Simulation summary

Calculations on RaAlInTe₄ [I222, no. 23] (-2.4% uniaxial strain parallel to [100]) with DFT-PBEsol yield a lowest zone-center optical phonon frequency (negative if imaginary) of 18.79 cm-1. Calculations on Sn₃Si₅GeC₃ [Cm, no. 8] ((001) biaxial strain, ε = +3%) with DFT (r2SCAN) (remark: without LO-TO splitting) yield a highest-frequency Γ mode without LO–TO splitting of 706 cm-1. Calculations on ZrV₃C₄ [Pm3̄m, no. 221] with GFN1-xTB (tight binding) yield a longitudinal acoustic velocity (polycrystalline average) of 7.891 km s⁻¹, a polycrystalline transverse sound velocity of 4.346 km s⁻¹ and a Debye characteristic temperature from elastic data of 678.1 K. With PET-OMAD-S (machine-learned potential), we obtain for Cu₃ScIn₂O₆ [C2/m, no. 12] a Hill-averaged shear modulus GH of 40.77 GPa, an aggregate Young's modulus Y (VRH) of 111.2 GPa, a highest Gamma-point phonon wavenumber of the calculated cell of 661.9 cm-1, a VRH Poisson's ratio of 0.364, a longitudinal acoustic velocity (polycrystalline average) of 5.715 km s⁻¹ and a polycrystalline transverse sound velocity of 2.644 km s⁻¹. With DD-r2SCANH+SOC, we obtain for Ga2TeSe [P-6m2] (-2.4% uniaxial strain along [11-20]) a calculated minimum vertical band gap of 1.250 eV. Measurements on GaTe0.5Se0.5 (alloy, monoclinic, C2/m) find a band gap of 1.8 eV (nanostructure, photoluminescence). Calculations on RbK₂Cu₃AsP [R3m, no. 160] with DFT (r2SCAN) yield an E_f of -0.41 eV/atom. With PET-OMat-S (machine-learned potential), we obtain for Cd₄HgSe₂Te₃ [Imm2, no. 44] a Hill-averaged shear modulus GH of 14.40 GPa, an aggregate Young's modulus Y (VRH) of 38.32 GPa, a VRH Poisson's ratio of 0.330, a longitudinal acoustic velocity (polycrystalline average) of 3.114 km s⁻¹, a polycrystalline transverse sound velocity of 1.568 km s⁻¹ and a Debye characteristic temperature from elastic data of 162.0 K. Calculations on HfZrN2O [I4mm] (at 6 GPa) with hybrid DFT (HSE06) yield a calculated band gap of 2.90 eV. Calculations on TiSiC₂ [P6₃mc, no. 186] with DFT (r2SCAN) yield a calculated band gap of 1.21 eV. Calculations on Cs2Rb2BeAsP [R3m] (+2.25% biaxial strain in the (0001) plane) with r2SCAN+D3(BJ)-ATM yield a calculated minimum vertical band gap of 1.309 eV. With DFT-PBEsol, we obtain for ScNi₂B₂ [C2/c, no. 15] a V/N of 10.8 Å^3/atom. With DFT (LDA), we obtain for AgNCO [P2₁/m, no. 11] ((001) plane strained biaxially by +2%, remaining dimensions unchanged) a calculated minimum vertical band gap of 3.389 eV. Calculations on Fr₂Rb₂Cu₃AgTe₄ [Cm, no. 8] with r2SCAN+rVV10 yield a V/N of 33.0 Å^3/atom. Calculations on FeNi2S4 [C2/m] (on the lattice of FeNi2Se4) with WC yield an electronic density of states near the Fermi level (within about 0.2 eV) of 0.684 states/eV per atom, a spin polarization ratio near the Fermi energy of -37.29 % and a largest local magnetic moment (spin contribution) of 3.158 μB. With hybrid DFT (HSE06), we obtain for Sn2GePb5 [Cmm2] (+3% biaxial strain in the (001) plane) an electronic density of states near the Fermi level (within about 0.2 eV) of 0.157 states/eV per atom, a strain energy Es of 9.449 meV per atom and an average in-plane stress (σxx + σyy)/2 (tensile > 0) of 1.256 GPa. With HSE12s+SOC, we obtain for LaInAlGe₂ [P3m1, no. 156] (at the lattice parameters of SrInAlGe₂) a calculated band gap of 0.00 eV. With r2SCAN+rVV10, we obtain for Cd₂GaAl₂ [P2/m, no. 10] an electronic density of states near the Fermi level (within about 0.2 eV) of 0.383 states/eV per atom. With DFT (r2SCAN), we obtain for B4 MgSe ((0001) biaxial strain, ε = -1%) an ε(0) of 6.6. Calculations on Pb₃HfTi₂O₉ [P4mm, no. 99] with DFT-PBEsol yield a V/N of 13.0 Å^3/atom. With optB88-vdW, we obtain for Cu2Al [I4/mmm] a lowest zone-center optical phonon frequency (negative if imaginary) of 169.1 cm-1. Calculations on ZrTiGe₂ [P2/m, no. 10] with DFT-PBEsol yield a calculated band gap of 0.00 eV. With PBEsol+D3, we obtain for Al₃NP₂ [Imm2, no. 44] (at 10 gigapascals) a V/N of 15.2 Å^3/atom. With PBEsol+U, we obtain for ZnAl₂Se₄ [I4̄2m, no. 121] a calculated minimum vertical band gap of 2.072 eV. As measured, ZnAl2Se4 (I-4) has a band gap of 3.5 eV (single crystal, 298 K). With DFT (r2SCAN), we obtain for Co3Al2Ge2 [Immm] a ρ of 7.037 g/cm³, an average nearest-neighbor distance ⟨dNN⟩ of 2.378 Å, a unit-cell edge length a of 3.862 Å, a b lattice parameter of 3.993 Å, a lattice parameter c of 11.51 Å and a ⟨d⟩ from the Al site to its 12 NNs of 2.632 Å.